compound	symmetry	system	functional	remark	result	expt.
In2 P1 Sb1	P-4m2, No. 115	-	PET-OMat-S (machine-learned potential)	-	ΔEf -0.1 eV atom⁻¹	-
Ca4 O5 Zn1	I4/mmm, No. 139	-	PBE	doubtful	directional harmonic mean hole mass ⟨1/mh*⟩⁻¹ 1.115 m₀	-
Ge1 Si3 Ti3 Zr1	Pm, No. 6	-0.75% biaxial strain in the (010) plane	PW91	-	electronic DOS in a window of about ±0.2 eV centered on the Fermi energy 0.287 states/eV per atom	-
Ca1 S2 Se1 Zn2	Imm2, No. 44	-	PBEsol	-	volume 23 A^3/atom	-
Ge1 Mg4 O8 Si1	P3m1, No. 156	+3% biaxial strain in the (0001) plane	PBE	-	strain energy Es 11.63 meV atom⁻¹; direction-averaged in-plane stress σip (positive for tension) 5.621 GPa	-
Cu1 Pt1 Zr2	P4/mmm, No. 123	-	r2SCAN+SOC	doubtful	avg. Fermi velocity vF 3.225 10⁵ m/s	-
K1 Rb1 S3	Cmc2₁, No. 36	+1.5% uniaxial strain along [001]	GLLB-SC	-	calculated direct band gap 2.878 eV	-
iron orthoniobate (FeNbO₄)	Cmmm, No. 65	-	PBEsol	-	net spin moment 0.0 μB/atom	-
Ge4C	C2/m	-	PET-OMAD-S (machine-learned potential)	-	softest optical mode frequency at q = 0 (negative if unstable) 70.98 1/cm	-
Al6 As1 P5	Cm, No. 8	-	optB88-vdW	-	volume 22 A^3/atom	-
β′-CuZn	-	-	rSCAN	-	electronic DOS in a window of about ±0.2 eV centered on the Fermi energy 0.236 states/eV per atom; avg. Fermi velocity vF 14.08 10⁵ m/s	-
Al1 As1 Ga1 N1	P3m1, No. 156	-	PBE	-	ΔEf -0.3 eV atom⁻¹	-
alpha-calcium fluoride	-	-	HSE06@PBE	-	calculated band gap 9.5 eV	band gap = 12.0 eV (approximate value)
beta-tetrabromosilane	-	+1.5% biaxial strain in the (100) plane	rev-vdW-DF2	-	volume 33 A^3/atom	unstrained SiBr4 (P21/c): volume = 33.91 Å³/atom (147 K, diffraction)
Ga1 In2 P3	P3m1, No. 156	+2% biaxial strain in the (0001) plane	PBE	-	cell length a 4.188 angstrom; cell parameter along the c axis 9.980 angstrom; ρ 4.298 g/cm3; average nearest-neighbor distance ⟨dNN⟩ 2.499 angstrom; shortest Ga–X distance (X in the first shell) 2.384 angstrom; longest Ga–neighbour distance in the first coordination sphere 2.517 angstrom	-
LaSiGeTaO8	I-4m2	+1.5% biaxial strain in the (100) plane	AM05	doubtful	directional harmonic mean hole mass ⟨1/mh*⟩⁻¹ 0.866 m₀	-